Computed values

| Compound | Symmetry | Case | Method | Remark | Result | experiment |
|---|---|---|---|---|---|---|
| CsBrF$_2$ | Pnnm | (010) in-plane biaxial strain of +1.5%, no out-of-plane cell relaxation | r²SCAN | - | strain energy 1.069 meV per atom; direction-averaged in-plane stress σ$_{ip}$ (positive for tension) 0.394 GPa | - |
| Ti$_2$RuZn | P4/mmm | [001] axis strained uniaxially by +1% | PET-OMAD-S (machine-learned potential) | without LO-TO splitting | highest optical phonon frequency at Γ 294 cm^-1 | - |
| BaMg | Pm$\bar{3}$m | - | SCAN | - | density of states within about 0.2 eV of the Fermi energy 0.812 states/eV per atom; mean Fermi velocity ⟨v$_F$⟩ 5.262 10⁵ m/s | - |
| W$_2$RhCo | I4/mmm | - | MACE-MPA-0 (machine-learned potential) | - | atomic volume 14.0 Å^3/atom | - |
| MgCuZn$_2$ | P4/mmm | - | HSE | - | density of states within about 0.2 eV of the Fermi energy 0.208 states/eV per atom; mean Fermi velocity ⟨v$_F$⟩ 11.72 10⁵ m/s | - |
| Li$_3$VTe$_4$ | P$\bar{4}$3m | - | rev-vdW-DF2 | - | frequency of the lowest Γ-point optical mode (negative values denote imaginary frequencies) 33.34 cm^-1 | - |
| LaZr$_2$Ir$_2$ | I4/mmm | - | DFT-LDA | - | density of states within about 0.2 eV of the Fermi energy 0.757 states/eV per atom | - |
| Hf4CN3 | Pm-3m | - | GGA-PBEsol | - | electron-phonon coupling parameter 0.546; mean free path of electrons at 300 K 7.472 nm | - |
| HfIr2Cu | P4/mmm | - | rev-vdW-DF2 | - | density of states within about 0.2 eV of the Fermi energy 0.823 states/eV per atom; mean Fermi velocity ⟨v$_F$⟩ 3.058 10⁵ m/s | - |
| Ba$_3$Au$_2$Zn$_2$As$_4$ | P$\bar{3}$m1 | - | GGA-PBEsol | - | ΔH$_f$ -0.79 eV/atom | - |
| In$_5$AsSb$_4$ | R3m | lattice parameters set to Ga$_5$AsSb$_4$ values | r²SCAN | - | mean nearest-neighbor separation 2.602 Å; average distance from the In site to its 4 nearest neighbors 2.620 Å | - |
| AuMg$_3$Zn$_2$ | Amm2 | - | PET-OMat-S (machine-learned potential) | - | Voigt–Reuss–Hill shear modulus 26.64 GPa; Hill Young's modulus E$_H$ 69.58 GPa; Poisson's ratio (Voigt–Reuss–Hill average) 0.306; v$_L$ (polycrystal) 3.904 km/s; polycrystalline transverse sound velocity 2.064 km/s; θ$_D$ from the mean sound velocity 263.4 K | - |
| Ti4ZnCoN2 | Amm2 | +1.2% biaxial strain in the (010) plane | r²SCAN | - | computed energy gap 0.00 eV | - |
| Ba$_4$SrAu$_2$S$_8$ | I4/mmm | - | r²SCAN | - | ΔH$_f$ -1.64 eV/atom | - |
| Cu2HgGeS2Te2 | C2 | -2% biaxial strain in the (010) plane | GGA-PBEsol | without LO-TO splitting | highest optical phonon frequency at Γ 342 cm^-1 | - |
| Zr3Sn | P63/mmc | - | r2SCAN+SOC | - | density of states within about 0.2 eV of the Fermi energy 0.806 states/eV per atom | - |
| W$_2$Se$_3$Te | P$\bar{6}$m2 | - | PET-OMAD-S+D3(BJ) (machine-learned potential) | - | c$_{44}$ 31.15 GPa; Poisson's ratio (Voigt–Reuss–Hill average) 0.222 | - |
| Al$_2$BiAsTe$_4$ | P2/m | - | GGA-PBEsol | - | polycrystalline transverse sound velocity 1.643 km/s; θ$_D$ from the mean sound velocity 184.4 K | - |
| YAlC | Cmcm | - | HSE | - | frequency of the lowest Γ-point optical mode (negative values denote imaginary frequencies) 161.6 cm^-1 | - |
| CdIn2GeN4 | I-42m | on the lattice of ZnIn2GeN4 | HSE | - | computed energy gap 1.53 eV | - |
| HfSnPtS6 | P312 | - | vdW-DF | - | electron effective mass 0.92 m_0 | - |
| Ta$_2$WSnS$_8$ | P3m1 | lattice parameters set to Ta$_2$WSnSe$_8$ values | vdW-DF3-opt2 | - | computed energy gap 0.00 eV | - |
| Zn3SSe2 | Immm | - | SCAN | - | computed energy gap 0.00 eV | - |
| LiAg$_4$F$_5$ | I4/m | - | HSE | - | computed E$_g$ (direct) 1.693 eV | - |
| GeSi$_3$C$_3$Sn | Pm | - | GGA-PBEsol | - | atomic volume 13.9 Å^3/atom | - |
| bismuth sulfochloride | P6$_3$mc | - | vdW-DF-cx | - | atomic volume 27.6 Å^3/atom | BiSCl (Pnma): volume 25.33 Å³/atom (diffraction) |
| Sn$_4$N$_4$At$_3$Br | Fmm2 | - | HSE06+D3(BJ) | - | ΔH$_f$ -0.09 eV/atom | - |
| ScTiCu4SiAl | P4/mmm | - | PBEsol+DMFT | - | largest persistent d-electron local moment in the paramagnet 0.134 μ_B; max. d-shell μ$_{inst}$ 1.655 μ_B; quasiparticle mass enhancement 1/Z 1.104 | - |
| AlB$_2$PAs$_2$ | Imm2 | P = 5 GPa | r2SCAN50 | - | computed E$_g$ (direct) 4.277 eV | - |
| Sc$_2$GeSb | R$\bar{3}$m | - | GGA-PBEsol | - | ΔH$_f$ -0.79 eV/atom | - |
| Al2TeSe4 | I4/m | -1% biaxial strain in the (001) plane | GGA-PBEsol | - | atomic volume 24.7 Å^3/atom | - |
| YAuP$_2$ | I$\bar{4}$m2 | - | GGA-PBEsol | - | density of states within about 0.2 eV of the Fermi energy 0.359 states/eV per atom; mean Fermi velocity ⟨v$_F$⟩ 4.522 10⁵ m/s; direction-averaged Drude plasma frequency 3.255 eV; basal-plane Drude plasma energy ħω_p 3.380 eV; bare c-axis plasma frequency ω$_p$,c 2.989 eV; direction-averaged ρλ 28.41 10⁻¹⁶ Ω m² | - |